optB88-vdW run on rhombohedral ZrN [R3m, rhombohedral] finished: average DOS within approximately ±0.2 eV of the Fermi level = 0.134 states/eV per atom
GGA-PBEsol run on hexagonal Cu6AlGe [P-6m2, hexagonal] finished: average DOS within approximately ±0.2 eV of the Fermi level = 0.323 states/eV per atom
r²SCAN run on La2GeMoO8 [I-4], +0.8% biaxial strain in the (001) plane finished: lowest zone-center optical phonon frequency (negative if imaginary) = 82.03 1/cm, relative permittivity εr (electronic contribution, averaged over directions) = 4.279, n_avg (long-wavelength limit, mean over directions) = 2.069, Δn (ne − no) = -0.049
r²SCAN run on rhombohedral Ir3Te8 finished: c33 = 141.4 GPa, c44 = 67.29 GPa, Hill-averaged Poisson ratio = 0.203, speed of sound (longitudinal, polycrystalline) = 3.924 km s⁻¹, vt (polycrystal) = 2.396 km s⁻¹, Debye temperature from elastic wave velocities = 269.6 K
HSE run on tetragonal ordered Si0.5Ge0.5 [P-4m2, tetragonal], +3% uniaxial strain along [100] finished: calculated lowest direct band-gap energy E_dir = 0.799 eV
GGA-PBEsol run on AuSbSe2 [R-3m] finished: Debye temperature from elastic wave velocities = 180.6 K
PET-OMAD-S (machine-learned potential) run on rhombohedral MgCdSTe [R3m, rhombohedral], +2% biaxial strain in the (0001) plane finished: E_strain = 6.006 meV/atom, average in-plane normal stress (+ tensile, − compressive) = 1.611 GPa
PET-OMat-S (machine-learned potential) run on tetragonal CsKNa2S2 [P4mm, tetragonal] finished: c44 = 7.97 GPa, Hill-averaged Poisson ratio = 0.298, speed of sound (longitudinal, polycrystalline) = 3.527 km s⁻¹, vt (polycrystal) = 1.892 km s⁻¹, Debye temperature from elastic wave velocities = 204.4 K
PET-OMat-S+D3(BJ) (machine-learned potential) run on Be4SeO7 [F-43m] finished: B0 = 191 GPa
HSE run on cubic SrLu2O4 [Fd-3m, cubic] finished: calculated lowest direct band-gap energy E_dir = 5.179 eV
BEEF-vdW run on Zr2S3Te [P3m1] finished: average DOS within approximately ±0.2 eV of the Fermi level = 0.265 states/eV per atom
HISS run on WPt3 [I4/mmm] finished: mean atomic volume = 14.9 A^3/atom
DFT-LDA run on rhombohedral NiB4 [R-3m, rhombohedral], -1% biaxial strain in the (0001) plane finished: mean atomic volume = 7.0 A^3/atom
DFT-LDA run on cubic Rb4AuCl3 [Pm-3m, cubic] finished: electron effective mass m* = 0.61 mₑ
WC run on L12 Ni3Al, +3.6% biaxial strain in the (110) plane (remark: doubtful: the smearing may have much effect on the result) finished: spin polarisation near the Fermi level = -37.29 %, largest atomic spin magnetic moment = 0.244 μB; vs lab value: unstrained Ni3Al (cubic Cu3Au type (L1_2), Pm-3m): ordered moment = 0.075 μB (for Ni, magnetisation)
HSE run on cubic TaOs2In [Fm-3m, cubic] finished: VRH shear modulus G = 149.8 GPa, modulus of elasticity (Hill average) = 380.8 GPa, c11 = 445.4 GPa, c12 = 193.1 GPa, c44 = 168.0 GPa, Hill-averaged Poisson ratio = 0.271
WC run on AgAu [P4/nmm] (remark: doubtful) finished: mean carrier speed at the Fermi energy = 11.70 10⁵ m/s
WC run on hexagonal Zr3Rh2In3 [P-62m, hexagonal] finished: average DOS within approximately ±0.2 eV of the Fermi level = 0.463 states/eV per atom
SOGGA11 run on tetragonal Mo3W2Ru [P4/mmm, tetragonal] finished: formation enthalpy = 0.11 eV atom⁻¹
SevenNet-l3i5 (machine-learned potential) run on tetragonal LiAg4Br5 [I4/m, tetragonal] (remark: without LO-TO splitting) finished: highest Γ-point phonon frequency = 154 1/cm
EAM (force field) run on Mg5Co [P4/mmm] (remark: doubtful: it relaxed to a cell whose proportions differ from the given one's by over 8%; without LO-TO splitting) finished: highest Γ-point phonon frequency = 274 1/cm
MEAM (force field) run on orthorhombic MnFe3Co2Ni2 [C222, orthorhombic] finished: mean atomic volume = 11.5 A^3/atom
r2SCAN+D3(BJ) run on tetragonal Cd3SnSe4 [I-42m, tetragonal] finished: lowest zone-center optical phonon frequency (negative if imaginary) = 28.19 1/cm, relative permittivity εr (electronic contribution, averaged over directions) = 7.201, n_avg (long-wavelength limit, mean over directions) = 2.683
HSEsol run on trigonal MgCrTeO6 [P312, trigonal] finished: mean atomic volume = 10.5 A^3/atom
SevenNet-0 (machine-learned potential) run on monoclinic Na2Cu2ZrTe4 [C2/m, monoclinic] (remark: without LO-TO splitting) finished: highest Γ-point phonon frequency = 152 1/cm
r2SCAN+rVV10 run on orthorhombic ZnGe3O4 [Pmm2, orthorhombic] finished: directional harmonic mean hole mass ⟨1/mh*⟩⁻¹ = 0.656 mₑ
GGA-PBEsol run on rhombohedral YSc2In2N5 [R-3m, rhombohedral], -2.25% biaxial strain in the (0001) plane finished: calculated lowest direct band-gap energy E_dir = 1.564 eV
HSE run on monoclinic Bi2ScO4F [C2/m, monoclinic], on the lattice of Bi2TlO4F finished: calculated band-gap energy = 3.51 eV
GGA-PBEsol run on rhombohedral ZrSi5N8 [R-3m, rhombohedral] finished: directional harmonic mean hole mass ⟨1/mh*⟩⁻¹ = 0.630 mₑ, VRH shear modulus G = 181.9 GPa, modulus of elasticity (Hill average) = 442.4 GPa, c11 = 540.4 GPa, c12 = 141.4 GPa
HSE run on orthorhombic InGaPAs [Pmm2, orthorhombic] finished: calculated band-gap energy = 1.11 eV
r²SCAN run on GaAl2P3 [P3m1], -0.8% uniaxial strain along [0001] finished: mean atomic volume = 20.3 A^3/atom
SevenNet-0 (machine-learned potential) run on monoclinic Ba2Ag5AsSe5S [Cm, monoclinic] finished: lowest zone-center optical phonon frequency (negative if imaginary) = -197.4 1/cm